PBE+D3(BJ) run on rocksalt BaTe (No. 225) finished: volume = 42.3 Å³ per atom [experiment: volume = 42.62 Å³/atom (diffraction)]
DFT-LDA run on fluorite-type CoSi2, +1% [110] uniaxial strain finished: volume = 12.3 Å³ per atom [experiment: unstrained CoSi2 (Fm-3m): volume = 12.87 Å³/atom (diffraction)]
PET-OMAD-S (machine-learned potential) run on ordered LiBr0.5Cl0.5 (No. 123) finished: volume = 18.1 Å³ per atom
DFT (r2SCAN) run on fcc Au finished: volume = 17.5 Å³ per atom [experiment: volume = 16.96 Å³/atom (diffraction)]
DFT (PBEsol) run on diamond cubic Si (No. 227) finished: volume = 20.1 Å³ per atom [experiment: volume = 20.02 Å³/atom (298 K, diffraction)]
MACE-MPA-0 (machine-learned potential) run on NbWAlC (No. 186) finished: volume = 13.8 Å³ per atom
DFT (PBEsol) run on rutile-type ZnF2 finished: volume = 11.6 Å³ per atom [experiment: volume = 11.56 Å³/atom (293 K, diffraction)]
BLYP run on elpasolite Cs2AgBiCl6 finished: volume = 35.1 Å³ per atom [experiment: volume = 31.43 Å³/atom (293 K, diffraction)]
PET-OMat-S (machine-learned potential) run on zincblende ZnS (No. 216), (001) plane strained biaxially by -0.8% finished: volume = 20.1 Å³ per atom [experiment: unstrained ZnS (F-43m): volume = 20.51 Å³/atom (diffraction)]
PET-MAD-S 1.6 (machine-learned potential) run on SrMg2Sb2 (No. 164) finished: volume = 30.3 Å³ per atom [experiment: volume = 29.96 Å³/atom (diffraction)]
SevenNet-l3i5 (machine-learned potential) run on HfPtSi (No. 216) finished: volume = 18.9 Å³ per atom [experiment: HfPtSi (Pnma): volume = 15.91 Å³/atom (diffraction)]
EAM (force field) run on Pd (No. 225), under 8 GPa pressure finished: volume = 14.2 Å³ per atom [experiment: Pd (Fm-3m) at ambient pressure: volume = 14.75 Å³/atom (diffraction)]